Compound & Space group & System & Method & Result & experimental value \\
\hline
cubic Ni$_{2}$Si & Fm$\bar{3}$m & - & GFN1-xTB (tight binding) & minimum optical phonon frequency ω$_{min}$ at the Γ point (imaginary modes negative) 131.4 cm^-1 & - \\
orthorhombic NiLa$_{2}$O$_{4}$ & Fmmm & - & vdW-DF-cx & volume 13.1 Å³ per atom & NiLa2O4 (Cmce): volume = 13.39 Å³/atom (diffraction) \\
tetragonal ZnCdSn$_{2}$O$_{4}$ & P4/mmm & - & MACE-MPA-0 (machine-learned potential) & minimum optical phonon frequency ω$_{min}$ at the Γ point (imaginary modes negative) -314.8 cm^-1 & - \\
trigonal BiAuInAg$_{9}$ & P3m1 & - & PET-OMAD-S (machine-learned potential) & volume 18.0 Å³ per atom & - \\
tetragonal AlGa$_{2}$Y$_{2}$N$_{5}$ & I4mm & - & MACE-MPA-0 (machine-learned potential) & volume 12.2 Å³ per atom & - \\
hexagonal Cu$_{2}$La & P6/mmm & - & DFT-PBE & N(E) within ~0.2 eV of E$_{F}$ 0.624 states/eV per atom; average Fermi velocity 5.283 10⁵ m/s & - \\
BaCaTi₂O₆ & P4/mmm & +2% uniaxial strain parallel to [001] & DFT-PBEsol & effective mass of electrons 0.56 m₀ & - \\
tetragonal In$_{2}$BAlN$_{4}$ & I$\bar{4}$ & +2% biaxial strain in the (001) plane, other dimensions held & DFT-r2SCAN & calculated E$_{gap}$ 1.58 eV & - \\
tetragonal NbHfSr$_{2}$O$_{6}$ & P4/mmm & at 9 GPa & DFT-r2SCAN & change in cell volume -4.422 % & - \\
SnPO3 & C2/m & - & optB88-vdW & volume 16.6 Å³ per atom & - \\
trigonal Ti$_{4}$HfS$_{3}$Se$_{7}$ & P3m1 & -1.2% biaxial strain in the (0001) plane & DFT-PBEsol & N(E) within ~0.4 eV of E$_{F}$ 0.268 states/eV per atom & - \\
MnCo2Pd & P4mm & +1% uniaxial strain along [110] & PET-OMat-S (machine-learned potential) & volume 12.9 Å³ per atom & - \\